DFT results

When unstrained CaCl2 (Pnnm) is measured, the volume is 28.09 Å³/atom (diffraction). PBE+D4 gives calcium chloride (Fm-3m) ((001) in-plane biaxial strain of +1%) a volume of 25.5 Å³/atom.
Experimentally, Cs2PdC2 (P-3m1) at ambient pressure has a volume of 29.02 Å³/atom (diffraction). PBE gives Cs2PdC2 (P-3m1) (under an applied pressure of 2 GPa) a volume of 28.0 Å³/atom.
GFN1-xTB (tight binding) gives WMoSSe3 (P3m1) a volume of 18.7 Å³/atom.
PBEsol gives TiNb2CN2 (P3m1) a volume of 10.3 Å³/atom.